Crystal & Symmetry & Case & Theory & Remark & Formation energy [eV/atom] & expt. \\
\hline
CuF$_{6}$Pb & P3, No. 143 & - & N12 & doubtful: it includes the strain energy of another functional's geometry & -1.77 & - \\
Ga$_{2}$Mn$_{2}$Si & P$\bar{3}$m1, No. 164 & spins ferromagnetic & mBEEF & doubtful: it includes the strain energy of another functional's geometry & -0.10 & - \\
Cu3AsSe4 & P-43m & - & BEEF-vdW & - & -0.14 & Cu3AsSe4 (I-42m): formation enthalpy -150 kJ/mol (at 298 K, by electromotive force measurements) \\
BiLiSr & P$\bar{6}$m2, No. 187 & - & GGA-PBEsol & - & -0.77 & - \\